DFT results

r2SCAN predicts that an O atom (bonded to 2 Ga and 1 Zn; 3.11 Å from the defect) at an O vacancy (charge +2; the missing O was bonded to 1 In, 1 Ga and 1 Zn; nearest metals Zn at 2.0 Å, Ga at 2.3 Å, In at 2.5 Å, Ga at 3.1 Å and Ga at 3.3 Å) in amorphous InGaZnO4 (remark: not checked against measurements; a learned potential made the glass; without the cell's charged background, about 0.2 eV higher per unit of positive charge; with the core hole its sign may differ) has an O 1s binding energy shift in the initial-state approximation, relative to the O mean in the pristine film of 0.07 eV and an initial-state oxygen 1s core-electron binding energy minus that of the same atom without the defect of -0.04 eV.
ωB97X-D3(BJ) gives gaseous CH2ClCH2Cl (name: 1,2-dichloroethane) a ZPE of 1.603 eV, a lowest vibrational frequency in the harmonic approximation of 120 1/cm and a highest harmonic vibrational frequency of 3201 1/cm.
HSE06 gives Sc on Si's site in diamond cubic Si in Fd-3m (charge 0, spin 1/2, about Cs symmetry, nucleus: Si with 4 Si at 2.35 to 2.36 Å, 3.39 Å from the atom with the most spin, mean of 3 alike) (remark: sensitive to the k-mesh; rough, as it's sensitive to the k-mesh; the isotropic part lacks core polarization) an isotropic part of the ²⁹Si hyperfine tensor of -22.2 MHz and an anisotropic ²⁹Si hyperfine constant b (A∥ = a + 2b) of -4.51 MHz.
scalar-relativistic Hartree-Fock predicts that a pair of neutral Mo and Ag atoms in vacuum (lowest state found, impact parameter b = 0, vs. E_cm) (remark: not checked against measurements) has a distance of closest approach r_0 at E = 1 eV of 2.334 Å, a distance of closest approach r_0 at E = 3 eV of 2.100 Å, a distance of closest approach r_0 at E = 10 eV of 1.791 Å, a distance of closest approach r_0 at E = 30 eV of 1.483 Å, a distance of closest approach r_0 at E = 100 eV of 1.168 Å and a distance of closest approach r_0 at E = 300 eV of 0.924 Å.
rev-vdW-DF2//r²SCAN+rVV10 gives the reaction Mo(cht)(CO)3 → Mo(cht)(CO)2* + CO (Mo(cht)(CO)3 = tricarbonyl(cycloheptatriene)molybdenum) at a full inhibitor layer of bis(dimethylamino)dimethylsilane (bound by SiMe2(NMe2)2 + H* → SiC4H12N* + C2H7N; 2.1 per nm²) on a-SiO₂ (4.1 OH/nm²) (1.45 nm² of surface per supercell) (remark: not checked against measurements; one patch of a glass that a learned potential made; other bonds change too; the slab has a lower form) an energy of the adsorbed products relative to the separated reactants of 1.16 eV and a ΔE, separated reactants → separated products of 1.29 eV.
ωB97M-V//ωB97X-D3(BJ) predicts that the reaction RhCl₃(g) + e⁻ → RhCl₂⁻(g) + Cl(g) (remark: not checked against measurements; a ground state's spin is unsure) has a thermodynamic threshold (T = 0 K) of -1.44 eV.
r²SCAN+rVV10//rev-vdW-DF2 gives CuCp adsorbed on Cu(111) (remark: the same calculation in rev-vdW-DF2 missed its lab check) a ΔE_f (vs. Cu(s), CH₄(g), H₂(g)) of 6.38 eV.
HSE06 gives Sn_In with added H near the a-HfO₂/a-In₂O₃ interface (z = 0.3 Å into amorphous In₂O₃, with z = 0 at interface 1) (remark: one site in one model; its depth differs with its charge; not checked against measurements) an E_bind of H (isolated-atom reference, positive = stable against loss of the atom), E_F at the amorphous In₂O₃ VBM of 5.40 eV, a detachment energy of hydrogen as a free atom when the Fermi level lies at midgap of amorphous In₂O₃ of 4.38 eV and a dissociation energy for release of a free H atom, E_F = E_CBM of a-In₂O₃ of 3.36 eV.
B2GP-PLYP-D3(BJ)//ωB97X-D3(BJ) gives the gas-phase ion-pair formation e⁻ + tBuOH → CH3C(CH2)(CH3)OH⁺ (rearranged) + H⁻ + e⁻ (parent molecule: tert-butanol) (remark: not checked against measurements) a thermodynamic threshold (T = 0 K) of 9.58 eV.
HSE06 ΔSCF on r²SCAN+rVV10 geometries gives an O atom (bonded to C and Hf; accepting an H bond from O; one of 4 alike) of intact adsorbed Hf(OEt)4 on hydroxylated alpha-phase Al₂O₃ (0001) with 15.3 × 10¹⁴ bridging OH groups per cm² (0.73 nm⁻² coverage) (remark: its lab check passed, but had no case like this) a BE(O 1s) relative to E_vac of the surface prior to adsorption (single-line experimental calibration) of 535.75 eV and a ΔBE(O 1s) vs. the substrate peak of 1.60 eV.
r2SCAN gives Si_Ti in tetragonal PbTiO₃ in P4mm a closest silicon–oxygen distance, charge state 0 of 1.65 Å and a Si dopant offset from the lattice site at q = 0 of 0.04 Å.
scalar-relativistic r²SCAN gives an isolated pair of neutral Sn and Ba atoms (lowest electronic state found, positive if the Ba end is positive) a dipole at 0.35 Å internuclear separation of 6.40 D, a dipole at 0.4 Å internuclear separation of 2.21 D, a dipole at 0.45 Å internuclear separation of 0.23 D, a dipole at 0.5 Å internuclear separation of -0.66 D, a dipole at 0.6 Å internuclear separation of 1.61 D and a dipole at 0.7 Å internuclear separation of 0.55 D.
HISS predicts that an oxygen vacancy close to the interface between amorphous Al₂O₃ and (2̄01) β-Ga₂O₃ (0.7 Å into the amorphous Al2O3 from interface 2, at a site bonded to 2 Al + 2 Ga, Fermi level at the VBM of β-Ga2O3, against O2 molecules) (remark: one site in one model; a lower structure may be missing; not checked against measurements) has a defect formation energy E_f for q = +2 of -3.21 eV.
ωB97M-V/SMD//B3LYP-D4 gives the third transition state in the aqueous cleavage of the Si-H bond of Si(SiH3)(SnH3)(OH)-H (a cluster model of SiGeSn) by OH⁻ (3 further explicit waters, etchant at 1 mol/L, associative path; at this point: H transfer) an IAO charge on the central Si atom of 1.04 e and a partial charge on the leaving hydrogen from intrinsic atomic orbital analysis of -0.42 e.
r2SCAN predicts that the B_Si-V_C complex in 4H-SiC (4H polytype, charge -1, C1 symmetry, atom: the defect's B, with 3 C as neighbours) has a highest local vibrational mode (LVM) frequency with only this atom allowed to move of 755 1/cm, an Einstein wavenumber along the intermediate principal axis (all other atoms fixed) of 735 1/cm and an Einstein wavenumber along the softest principal axis (all other atoms fixed) of 603 1/cm.
B2GP-PLYP-D3(BJ)//ωB97X-D3(BJ) gives the gas-phase dissociative ionization e⁻ + Te(vinyl)Cl → TeCl + C2H3⁺ + 2 e⁻ (remark: not checked against measurements) a thermodynamic threshold (T = 0 K) of 11.19 eV.
r²SCAN ΔSCF on r²SCAN+rVV10 geometries predicts that a C atom (in C2H6Al; bonded to 3 H and Al) of reacted AlMe2Cl (split into C2H6Al (on Mo) and Cl (on Mo)) on adsorbate-free Mo(110) (0.89 nm⁻² coverage) (remark: its lab check passed, but had no case like this; other products may be lower) has a C 1s core-electron binding energy (CEBE) from E_F on a scale anchored to one measured line of 283.26 eV.
transition-state theory on ωB97M-V//r²SCAN+rVV10 predicts that butylphosphonic acid adsorbed on hydroxylated m-ZrO₂(1̄11), bridging OH coverage 4.5 nm⁻² (1.33 nm² of surface per supercell) (remark: not checked against measurements; includes a rearrangement of the surface) has an activation energy of non-dissociative desorption at 250 °C (Arrhenius) of 2.43 eV, a log10 of the first-order rate constant for molecular desorption in s⁻¹ at 150 °C of -8.5, a log10 of the first-order rate constant for molecular desorption in s⁻¹ at 250 °C of -3.0, a log10 of the first-order rate constant for molecular desorption in s⁻¹ at 350 °C of 0.8 and a log10 of the first-order rate constant for molecular desorption in s⁻¹ at 450 °C of 3.5.
PBEsol on r²SCAN geometries gives Mg_Ni in NiSi in Pnma (rich conditions defined by equilibrium with the elemental solids or by vacancy formation energies falling to zero, other intermetallic or compound phases disregarded) (remark: not checked against measurements) a Mg impurity formation energy in the Ni-rich limit, referenced to bulk Mg of 2.88 eV and a Mg impurity formation energy in the Si-rich limit, referenced to bulk Mg of 1.70 eV.
r2SCAN predicts that O interstitial in amorphous In-Ga-Zn-O (In:Ga:Zn = 5:1:3) (Fermi energy at the conduction band edge, ½O₂ reference, site relaxing to an O–O peroxide dimer in the 0 charge state, with Zn at 1.97 Å and In at 2.35 Å on one end, two In at 2.11 and 2.16 Å on the other) (remark: a learned potential made the glass; not checked against measurements, and a related check on crystals missed; a single hole may be bound too weakly; one site in one model) has an E^f (q = -1) of 0.44 eV.
DD-RSH-CAM gives Pdᵢ in hexagonal La₂O₃ (remark: a further charge may be stable; a lower state may be missing; this method missed its lab check) a maximum stable charge state, q_max of 4 e and a lowest charge state that is stable of 0.00 e.
r2SCAN gives an O atom (bonded to 2 Ga and 1 Zn; 3.75 Å from the defect) at interstitial H (charge -1; as H on metal; nearest metals Zn at 1.9 Å, In at 1.9 Å, In at 2.1 Å, In at 3.2 Å and In at 3.3 Å) in amorphous In-Ga-Zn oxide (In:Ga:Zn = 2:2:1) (remark: not checked against measurements; a learned potential made the glass; usually not the lowest form at this charge; without the cell's charged background, about 0.2 eV higher per unit of positive charge; with the core hole its sign may differ) an O 1s binding energy shift in the initial-state approximation, relative to the O mean in the pristine film of -0.36 eV and an initial-state oxygen 1s core-electron binding energy minus that of the same atom without the defect of 0.03 eV.
r²SCAN+SOC + Boltzmann transport with a constant mean free path predicts that Zr₅ZnSb₃ in P6₃/mcm (r²SCAN geometry) (remark: not checked against measurements) has a three-axis-averaged transverse orbital Δρ/ρ(0) at Bℓ = 100 T nm (ℓ the mean free path) of 4.1 %, a three-axis-averaged transverse orbital Δρ/ρ(0) at Bℓ = 1000 T nm (ℓ the mean free path) of 57 %, an orbital contribution to the longitudinal magnetoresistance at Bλ = 100 T nm, averaged over x, y and z of 1.5 % and an orbital contribution to the longitudinal magnetoresistance at Bλ = 1000 T nm, averaged over x, y and z of 18 %.
r2SCAN predicts that CaRh₂Si₂ in I4/mmm has a lattice parameter a of 4.073 Å and a lattice constant c of 10.007 Å. Measurements on CaRh2Si2 (I4/mmm) find a = 4.07 Å (powder X-ray diffraction).
PBEsol gives GaN, layered hexagonal, buckling suppressed by constraint, Sc dopant on 25% of cation sites (+2% biaxial strain relative to the wurtzite phase's (0001) plane, one Ga₃₆Sc₁₂N₄₈ SQS cell) (remark: not checked against measurements) an energy difference from the wurtzite film, E − E_film(wurtzite) of 262.9 meV per formula unit.
PBEsol gives the Σ13[001](510) symmetrical tilt grain boundary in body-centered cubic niobium (remark: not checked against measurements) a W_sep of 4.13 J/m^2.
transition-state theory on optB88-vdW//r²SCAN+rVV10 gives bis(ethylcyclopentadienyl)ruthenium adsorbed on a full inhibitor layer of bis(dimethylamino)dimethylsilane (bound by SiMe2(NMe2)2 → SiC4H12N* + C2H6N*; 1.1 per nm²) on pristine TiN(100) (1.78 nm² of surface per supercell) (remark: not checked against measurements; with estimated vibrations) an activation energy of non-dissociative desorption at 250 °C (Arrhenius) of 0.80 eV, a log10 of the first-order rate constant for molecular desorption in s⁻¹ at 150 °C of 8.7, a log10 of the first-order rate constant for molecular desorption in s⁻¹ at 250 °C of 10.5 and a log10 of the first-order rate constant for molecular desorption in s⁻¹ at 350 °C of 11.8.
r²SCAN+rVV10 predicts that pseudomorphic copper on molybdenum (110) (2-layer film) has a work function (WF) of 4.36 eV, a shortest distance between the first layer and substrate Mo atoms of 2.60 Å, a QTAIM (Bader) charge per atom of the first layer of -0.14 e, a top-layer spin magnetic moment per atom (Hirshfeld, absolute value) of 0.00 Bohr magnetons and a surface-layer d-band centre with respect to the Fermi level of -2.26 eV.
r²SCAN with HSE06 band edges + a polaron self-interaction correction gives Pd_In in c-In₂O₃ (lattice site of multiplicity 8 and Wyckoff letter a, bonded to 6 O, bond lengths averaging 2.18 Å) (remark: less sure for a partly filled d or f shell; the host's gap may be too narrow) a transition level ε(+/0) measured from the VBM of 2.02 eV and a transition level ε(+/0) measured down from the CBM of 0.58 eV.
ωB97M-V/SMD//B3LYP-D4 predicts that the aqueous cleavage of the Si-N bond of Si(OH)3-NH2 (a cluster model of silicon nitride) by H2PO4⁻ (3 further explicit waters, etchant at 1 mol/L, associative path) (remark: this method missed its lab check) has an E_el(reactant complex) − E_el(separated reactants) of -57.7 kJ mol⁻¹, an electronic energy of transition state 1 (silicon–oxygen bond formation) referenced to the infinitely separated reactants of -48.9 kJ mol⁻¹, an E_elec rel. to isolated reactants (INT, adduct) of -108.5 kJ mol⁻¹, a second-step (Si–N bond scission) transition-state electronic energy relative to the reactants at infinite separation of -79.4 kJ mol⁻¹ and a product complex (PC) electronic energy relative to infinitely separated reactants of -118.5 kJ mol⁻¹.
B2GP-PLYP-D3(BJ)//ωB97X-D3(BJ) gives the gas-phase dissociative ionization e⁻ + NHMe → CH3 + NH⁺ + 2 e⁻ (parent molecule: methylaminyl radical) (remark: not checked against measurements; a ground state's spin is unsure) a thermodynamic threshold (T = 0 K) of 16.75 eV.
optB88-vdW//rev-vdW-DF2 predicts that *SiClN(CH₃)₂ → *N(CH₃)₂ + *SiCl on the Si-terminated (101̄2) facet of NbSi₂ (remark: not checked against measurements) has an energy change of the surface reaction, each species adsorbed on its own of -0.34 eV.